{"formula": "BaNi2Si2N", "sg": "I4/mmm, tetragonal", "xc": "HSE06 hybrid DFT", "atomic volume [Å³/atom]": 15.4}
{"formula": "SrMgZnSi2", "sg": "I-4m2, tetragonal", "xc": "DFT-LDA", "N(E) within ~0.2 eV of EF [states/eV per atom]": 0.270}
{"formula": "AgHg2ScSe4", "sg": "I-42m, tetragonal", "xc": "CAM-B3LYP", "calculated energy gap [eV]": 3.91}
{"formula": "antiperovskite Mn4N", "case": "uniaxial [001] strain of +0.5%", "xc": "PET-OMat-S (machine-learned potential)", "atomic volume [Å³/atom]": 10.6, "measured": "unstrained Mn4N (Pm-3m): volume = 11.57 Å³/atom (diffraction)"}
{"formula": "BaMnSnSb", "sg": "Cmcm, orthorhombic", "xc": "DFT-LDA", "N(E) within ~0.4 eV of EF [states/eV per atom]": 0.766, "spin polarization P close to the Fermi level [%]": -33.06, "maximum site-projected spin moment [μ_B]": 3.441}
{"formula": "W2MoS6", "sg": "Cm, monoclinic", "xc": "r²SCAN+D3(BJ)", "calculated smallest direct gap [eV]": 1.594}
{"formula": "Ag4Al", "sg": "Immm, orthorhombic", "case": "pressure: 10 GPa", "xc": "PET-OMAD-S (machine-learned potential)", "atomic volume [Å³/atom]": 15.1}
{"formula": "TiNb3Al4", "sg": "Pm, monoclinic", "xc": "HSE06 hybrid DFT", "formation energy per atom [eV/atom]": -0.37}